First-principles data

Task: estimate the DFT-HSE06 result for YAuO2 (space group R-3m).
Answer: computed smallest direct gap 3.617 eV and hole mass (harmonic mean over directions) 0.562 m_e

Q: What does DFT-HSE06 give for the (11-20) MgZrSe2 surface (space group P63/mmc, #194) (9.3 Å thick) (remark: doubtful: the gap is so narrow that the bands may be crossed or inverted)?
A: The computed smallest direct gap is 0.398 eV.

Q: What does HSE06+D3(BJ) give for a 2D sheet of germanium monophosphide (space group R-3m, #166) (thickness of 3 layers)?
A: The computed smallest direct gap is 2.037 eV.
In the lab, bulk GeP (C2/m) shows a band gap of 0.9 eV.

Task: estimate the DFT-HSE06 result for Sc2InAlN4 (space group P4/mmm, #123).
Answer: computed smallest direct gap 1.994 eV

Q: What does DFT-PBEsol give for the (1 0 0) Mg3MoN4 surface (space group C2/m, #12) (9.0 Å thick)?
A: The computed smallest direct gap is 2.290 eV.

Q: What does DFT-HSE06 give for Sr2ZnPBi (space group P21/m, #11)?
A: The computed smallest direct gap is 0.782 eV.

Task: estimate the HISS result for the (1 0 1) BaCaPb surface (space group P4/nmm, #129) (13.3 Å thick) (remark: doubtful: the gap is so narrow that the bands may be crossed or inverted).
Answer: computed smallest direct gap 0.223 eV

Task: estimate the DFT-HSE06 result for the (010) surface of Mg2Cd2S3Se (space group Cm) (8.2 Å film).
Answer: computed smallest direct gap 3.266 eV

Task: estimate the r2SCAN+D3(BJ) result for the (0 0 1) In2HfO5 surface (space group Cmcm, #63) (10.7 Å thick).
Answer: computed smallest direct gap 2.650 eV

Task: estimate the HISS result for the (11-20) BaCeN2 surface (space group P63/mmc, #194) (5.5 Å thick).
Answer: computed smallest direct gap 1.157 eV

Q: What does DFT-HSE06 give for the (1 1 0) Sr2GeN2 surface (space group Cmce, #64) (7.3 Å thick)?
A: The computed smallest direct gap is 1.358 eV.

Task: estimate the DFT (LDA) result for the (1 0 0) Rb2CdF2Cl2 surface (space group I4/mmm, #139) (4.6 Å thick).
Answer: computed smallest direct gap 4.029 eV

Q: What does DFT-HSE06 give for IrGeSe (space group P21, #4)?
A: The computed smallest direct gap is 1.517 eV.

Task: estimate the GW (G₀W₀@r2SCAN) result for a sheet of Sn2PtS6 (space group C2/m) (1 layer).
Answer: computed smallest direct gap 3.606 eV

Task: estimate the HSE06+D3(BJ) result for a 2D sheet of aurous iodide (space group C2/m, #12) (thickness of 2 layers).
Answer: computed smallest direct gap 2.490 eV and hole mass (harmonic mean over directions) 0.282 m_e

Task: estimate the HSE06@PBE result for the (0 0 1) MgHf2O5 surface (space group Cmcm, #63) (15.5 Å thick).
Answer: computed smallest direct gap 5.426 eV

Task: estimate the HISS result for the (11-20) Cd5S3Te2 surface (space group R3m, #160) (6.4 Å thick).
Answer: computed smallest direct gap 2.675 eV

Task: estimate the MS-B86bl result for CdZn4S4Se (space group I-4m2).
Answer: computed smallest direct gap 1.927 eV

Task: estimate the DFT-r2SCAN result for the (1 0 0) CdSnZn2Te4 surface (space group I-4, #82) (9.8 Å thick).
Answer: computed smallest direct gap 0.995 eV

Q: What does vdW-DF3-opt2 give for the (11-20) NaYSSe surface (space group R3m, #160) (8.0 Å thick)?
A: The computed smallest direct gap is 2.213 eV.

Q: What does DFT-HSE06 give for the (1 0 0) cesium tetrafluoroarsenite surface (space group C2, #5) (15.2 Å thick)?
A: The computed smallest direct gap is 6.330 eV.

Task: estimate the DFT-r2SCAN result for the (1 0 0) Zn3SSeTe surface (space group Imm2, #44) (8.1 Å thick).
Answer: computed smallest direct gap 2.007 eV

Task: estimate the vdW-DF-cx result for a 2D sheet of CaTlI3 (space group P21/m, #11) (thickness of 2 layers).
Answer: computed smallest direct gap 3.201 eV

Q: What does DFT-HSE06 give for the (10-10) surface of SrTe (space group P63/mmc) (4.0 Å film)?
A: The computed smallest direct gap is 2.503 eV.
In the lab, bulk SrTe (Fm-3m) shows a smallest direct gap of 3.6 eV (optical spectroscopy).

Q: What does WC give for the (1 1 0) Be2SeTe surface (space group I-42d, #122) (9.5 Å thick)?
A: The computed smallest direct gap is 3.710 eV.

Task: estimate the HISS result for BaI4 (space group P-1, #2).
Answer: computed smallest direct gap 2.659 eV and hole mass (harmonic mean over directions) 0.555 m_e

Task: estimate the HISS result for the (1 0 0) K2TlPO4 surface (space group Imm2, #44) (14.2 Å thick).
Answer: computed smallest direct gap 4.246 eV

Q: What does DFT-HSE06 give for the (1 0 0) Ga4AlSb5 surface (space group I-4m2, #119) (4.3 Å thick)?
A: The computed smallest direct gap is 1.521 eV.
Experimentally, Al0.2Ga0.8Sb (alloy, F-43m) has a band gap of 0.94 eV (300 K, cast ingot, p-type 8.6e17 to 2.8e18 cm-3, optical).

Q: What does N12-SX give for InPbClI2 (space group Cmcm, #63)?
A: The computed smallest direct gap is 2.897 eV.

Task: estimate the HISS result for a sheet of AgC4N3 (space group Ima2) (2 layers).
Answer: computed smallest direct gap 5.158 eV and hole mass (harmonic mean over directions) 3.966 m_e

Q: What does DFT-HSE06 give for the (11-20) SrBiO3 surface (space group R-3, #148) (12.2 Å thick)?
A: The computed smallest direct gap is 2.659 eV.

Q: What does rMS-RPBEl give for the (100) surface of Al2SSe2 (space group Imm2) (11.4 Å film)?
A: The computed smallest direct gap is 2.834 eV.